Calculated properties

SrZrN2 (R-3m), neutral strontium vacancy (VSr), 28-atom supercell, elemental reference states; revPBE (remark: doubtful: it includes the strain energy of another functional's geometry); E_form: 3.66 eV
BaCd2Sb2 (10-11) (P-3m1), 3.7 Å thick layer; LDA (remark: doubtful: it includes the strain energy of another functional's geometry); surface energy σ: 0.54 J/m^2
Th3Ge2 (P4/mbm), (101) surface, 5.5 Å film; r²SCAN; surface energy σ: 1.52 J/m^2
TaMoS2Se2 (P3m1), I substituting for S (next to 3 Ta), 1 in 8; MACE-MPA-0 (machine-learned potential) (remark: doubtful: it includes the strain energy of another functional's geometry); substitution energy E_sub: 0.96 eV
TiNbO4 (100) (I-4m2), 5.9 Å thick layer; PBEsol; WF: 3.67 eV
PtHgSn (F-43m), Zn substituting for Pt, 1 in 8; PBEsol; a-axis lattice constant: 6.402 Å; average of the 8 shortest interatomic distances from the doping site: 2.778 Å; atomic volume change ΔΩ/Ω0: 0.337 %
AlAs, thin (10-10)-oriented layer, t ≈ 14 Å, outermost As atoms replaced with P; PBEsol; ionization potential: 5.49 eV
hcp Ti (11-20), 8.7 Å thick layer; PBEsol; WF: 3.27 eV; vs lab value: Ti (P63/mmc): work function = 4.33 eV
TiTaNbC3 (110) (I4mm), 8.8 Å thick layer; PBE; theoretical bandgap energy: 0.00 eV
WMoO6 (Pmc21); rev-vdW-DF2; a-axis lattice constant: 3.740 Å; b-axis lattice constant: 3.842 Å; cell parameter along the c axis: 14.17 Å; density: 6.128 g/cm³; mean NN distance: 1.788 Å; average layer spacing d_avg: 7.087 Å
Cr2CGe MAX phase (P63/mmc), neutral H interstitial, 32-atom cell; PBEsol; DOS near EF (about ±0.4 eV): 0.944 states/eV per atom
W2Se3Te (P3m1), Bi substituting for Te, 1 in 4; PBE+D3(BJ); a-axis lattice constant: 3.322 Å; cell parameter along the c axis: 13.12 Å; average of the 3 shortest interatomic distances from the doping site: 2.893 Å; atomic volume change ΔΩ/Ω0: 0.081 %